DFT results

- 4H-SiC (P6₃mc, hexagonal): PBEsol cell volume per atom 10.4 Å3/atom [experimental value: SiC (24-layer polytype, R3m): volume 10.37 Å³/atom (diffraction)]
- Ag₂RhSc (I4/mmm, tetragonal): r2SCAN cell volume per atom 16.7 Å3/atom
- Ni₄W (I4/m, tetragonal), [100] axis strained uniaxially by +2%: HSE06 cell volume per atom 11.4 Å3/atom [experimental value: unstrained Ni4W (I4/m): volume 11.67 Å³/atom (diffraction)]
- Ge: SOGGA cell volume per atom 22.5 Å3/atom [experimental value: volume 22.63 Å³/atom (298 K, diffraction)]
- L21 AlFeCo₂, [001] axis strained uniaxially by -2.4%: EAM (force field) cell volume per atom 12.1 Å3/atom
- ZnSb2S (R3m): r2SCAN+D3(BJ) cell volume per atom 27.3 Å3/atom
- NiMg₃O₄ (Pm-3m, cubic), [110] axis strained uniaxially by +3%: MACE-MPA-0+D3(BJ) (machine-learned potential) cell volume per atom 9.5 Å3/atom
- Ac₂PH₂Br (P-3m1, trigonal): PBEsol cell volume per atom 21.4 Å3/atom
- double perovskite NbLuBa₂O₆: BEEF-vdW cell volume per atom 15.2 Å3/atom
- V₄WMn (I-4m2, tetragonal): HSE06 cell volume per atom 14.0 Å3/atom
- Al (P6/mmm, hexagonal): r2SCAN cell volume per atom 16.5 Å3/atom [experimental value: Al (Fm-3m): volume 16.60 Å³/atom (diffraction)]
- GaTa₂ (P6₃/mmc, hexagonal): vdW-DF3-opt2 cell volume per atom 16.6 Å3/atom
- PbCdSe₂ (P4/mmm, tetragonal): PET-OMat-S (machine-learned potential) cell volume per atom 27.0 Å3/atom
- AgTi₂ (I4/mmm, tetragonal): AM05 cell volume per atom 16.6 Å3/atom
- PtIrCa₂N₂ (Pmmm, orthorhombic): LDA cell volume per atom 15.8 Å3/atom
- inverse perovskite InSc₃N, [110] axis strained uniaxially by -1.2%: PBEsol cell volume per atom 17.1 Å3/atom [experimental value: unstrained InSc3N (Pm-3m): volume 17.60 Å³/atom (diffraction)]
- YCaNaF₆ (P3, trigonal): PBEsol cell volume per atom 12.0 Å3/atom
- TaWGeSi₃ (Amm2, orthorhombic): PBEsol cell volume per atom 14.2 Å3/atom
- moganite (SiO2) (C2/c), +3% biaxial strain in the (100) plane: PET-OMat-S (machine-learned potential) (remark: doubtful) cell volume per atom 14.5 Å3/atom [experimental value: unstrained SiO2 (C2/c): volume 12.67 Å³/atom (298 K, diffraction)]
- C₂H₂O₄ (P2₁/c, monoclinic), under 4 GPa: rVV10 cell volume per atom 8.2 Å3/atom [experimental value: C2H2O4 (P21/c) at ambient pressure: volume 9.65 Å³/atom (192 K, diffraction)]
- IrNaCs₂Cl₆ (Fm-3m, cubic): r2SCAN cell volume per atom 27.4 Å3/atom
- Sc₂Ag₂CdMgTe₆ (P1, triclinic): r2SCAN cell volume per atom 34.3 Å3/atom
- La₂MgN₂ (I4/mmm, tetragonal): PBEsol cell volume per atom 18.9 Å3/atom
- VPdNi2Ge2 (P4mm): HISS cell volume per atom 13.1 Å3/atom